DFT-PBE predicts that ordered NiGe$_{0.5}$Si$_{0.5}$(0 1 0) (Pmc2$_{1}$, no. 26) (film 17.2 angstroms in thickness) has a work function of 4.4 eV. r²SCAN+SOC predicts that Mg$_{2}$Zn$_{2}$TeSe$_{3}$ (R3m, no. 160) (remark: doubtful: it includes the strain energy of another functional's geometry) has a formation energy of -1.0 eV per atom. DFT (LDA) predicts that a (11$\bar{2}$0) thin film of vanadium boride (VB$_{2}$) (ca. 8 Å thick, outermost vanadium exchanged for tantalum) has a density of states within about 0.2 eV of the Fermi level of 0.257 states/eV per atom. rev-vdW-DF2 gives SnGeSb$_{4}$Te$_{8}$ (C2/m, no. 12) a mean spacing of the layers of 13.70 Å. rSCAN gives the point defect Hf$_{\mathrm{i}}^{0}$ in hafnium tungsten nitride (HfWN) (P31m, no. 157) (calculated in a cell of 27 atoms) a density of states within about 0.4 eV of the Fermi level of 0.340 states/eV per atom. PW91 gives the point defect V$_{\mathrm{Y}}^{0}$ in lanthanum yttrium oxide (LaYO$_{3}$) (P3m1, no. 156) (pure-element reservoirs, 30-atom supercell) (remark: doubtful: it includes the strain energy of another functional's geometry) a formation energy of 12.9 eV. DFT-PBEsol predicts that the point defect Ir$_{\mathrm{Pt}}$ (6-fold site) in rubidium potassium platinum selenide (RbKPt$_{4}$Se$_{6}$) (R3m, no. 160) (substitution level 1/8) (remark: doubtful: the moment doesn't fit the electron count, so bands are partly filled on this k-mesh) has a computed widest gap near the Fermi level of 0.839 eV and a computed gap between filled and empty levels of 0.000 eV. DFT-PBEsol gives the point defect Si$_{\mathrm{C}}$ (next to 2 Ta and 4 W) in TaWCN (Pmm2, no. 25) (12.5% Si-doped) a lattice constant a of 2.879 Å, a lattice constant b of 2.948 Å, a lattice constant c of 10.19 Å, a mean distance from the doped site to its 6 nearest neighbours of 2.344 Å and a change in volume per atom of 2.977 %. optB88-vdW gives a neutral Ni-on-Ag antisite in RuNi2AgAl4 (P4/mmm) (32-atom cell) a density of states within about 0.4 eV of the Fermi level of 0.443 states/eV per atom. DFT-r2SCAN gives the (11-20) surface of MgCd2O3 (P3m1) (3.5 Å film) an electron affinity of 3.6 eV. SevenNet-0 (machine-learned potential) predicts that SrPbHfTiO$_{6}$ (I$\bar{4}$, no. 82) has a formation energy of -2.9 eV per atom. r²SCAN+rVV10 gives a sheet of 2H-WS2 (P63/mmc) (2 layers) an electron affinity of 4.0 eV. Experiment gives WS2 (R3m) an electron affinity of 3.62 eV (film, 1 layer, inverse photoemission with UPS). LAK gives CoNiAsP (Pmm2) a density of states within about 0.4 eV of the Fermi level of 0.521 states/eV per atom. DFT-PBEsol predicts that a sheet of Bi2Sb2SeTe5 has an electron affinity of 4.5 eV. DFT (LDA) predicts that BiSbSeTe$_{2}$ (R3m, no. 160) has a shear modulus (Hill average) of 27.75 GPa, a Young's modulus (Hill average) of 69.25 GPa, an elastic constant C11 of 88.83 GPa, an elastic constant C12 of 25.13 GPa, an elastic constant C13 of 32.09 GPa and an elastic constant C33 of 60.05 GPa. DFT-r2SCAN predicts that LaSH(1 0 0) (P4/nmm, no. 129) (film 4.1 angstroms in thickness) has an ionization potential of 5.6 eV.